Computed values

Ca4TeSeF4 in Cmmm by PET-MAD-S 1.6+D3(BJ) (machine-learned potential) -> average volume per atom 18.4 Å^3/atom
V2S5 (vanadium(V) sulfide) in P21/m, -0.5% biaxial strain in the (001) plane by r2SCAN+D3(BJ) -> average volume per atom 20.0 Å^3/atom
Au2CuSbSe4 in I-42m, at 2 GPa by hybrid DFT (HSE06) -> average volume per atom 24.8 Å^3/atom
NbWSi2C4 in P3m1 by DFT (r2SCAN) -> average volume per atom 11.9 Å^3/atom
Ag2CdSnSTe3 in Cm by N12 -> average volume per atom 30.8 Å^3/atom
InBiS2 in C2/m by DFT (r2SCAN) -> average volume per atom 26.1 Å^3/atom
ZrTaAlC in P63mc by DFT (LDA) -> average volume per atom 15.2 Å^3/atom
Y2ZrIn2 in Immm by DFT-PBEsol -> average volume per atom 26.3 Å^3/atom
Cd4Zn3S6Se in R3m by MACE-MPA-0 (machine-learned potential) -> average volume per atom 24.1 Å^3/atom
cubic inverse perovskite Sr3GeO by r2SCAN+D3(BJ) -> average volume per atom 25.4 Å^3/atom [lab value: Sr3GeO (Pnma): volume = 25.73 Å³/atom (diffraction)]
IrRuCu2Al4 in P3m1 by HISS+SOC -> average volume per atom 14.3 Å^3/atom
ordered Nb0.5Ta1.5Si in Fmm2 by BEEF-vdW -> average volume per atom 16.3 Å^3/atom
MgInAlTe4 in I-4, -1% uniaxial strain along [100] by PBEsol+D3 -> average volume per atom 31.7 Å^3/atom
In2Al2AsBi3 in P3m1 by DFT (r2SCAN) -> average volume per atom 32.7 Å^3/atom
TiGaB in P-6m2, +0.5% biaxial strain in the (0001) plane by hybrid DFT (HSE06) -> average volume per atom 12.2 Å^3/atom
Pb4ZnS3Se2 in R3m by hybrid DFT (HSE06) -> average volume per atom 26.0 Å^3/atom